According to HSE06, WMo3O12 [#38] has a calculated minimum vertical band gap of 1.932 eV.

According to PBEsol, a (11-20)-oriented Hg2SSe surface [#156] (film thickness 8.5 Å) has a calculated minimum vertical band gap of 0.771 eV.

At the HSE06 level, a (1 1 0)-oriented zinc-blende ZnS surface [#216] (film thickness 15.2 Å) shows a calculated minimum vertical band gap of 3.603 eV. As measured, bulk ZnS (zinc blende, F-43m) has a band gap of 3.68 eV (direct, bulk).

At the LDA level, Mo4SSe7 [Cm] shows a calculated minimum vertical band gap of 1.313 eV.

At the BLYP level, a (0 1 0)-oriented GaAl2N3 surface [#44] (film thickness 18.7 Å) shows a calculated minimum vertical band gap of 2.667 eV. Measurements on GaAl2N3 (alloy, P63mc) find a band gap of 4.87 eV (film, optical transmittance and reflectance).

According to PBEsol, wurtzite zinc monoxide [#186] has a calculated minimum vertical band gap of 0.694 eV. As measured, it has a band gap of 3.35 eV (hexagonal).

At the PBE+D3 level, MgCdZn2O4 [#38] shows a calculated minimum vertical band gap of 0.763 eV.

At the HSE06@PBE level, PbSn3O4 [#25] shows a calculated minimum vertical band gap of 2.474 eV.